Cd2SSe (R3m) by PBE+D3 → volume 27.2 Å³/atom
Zr₃NbO₈ (Pmmm, #47) by SevenNet-l3i5 (machine-learned potential) → volume 11.2 Å³/atom
AuInSSe (R3m) by PBE → volume 21.4 Å³/atom
disodium oxide (Pnma, #62) by MACE-MPA-0 (machine-learned potential) → volume 13.8 Å³/atom; vs measured: Na2O (Fm-3m): volume 14.25 Å³/atom (diffraction)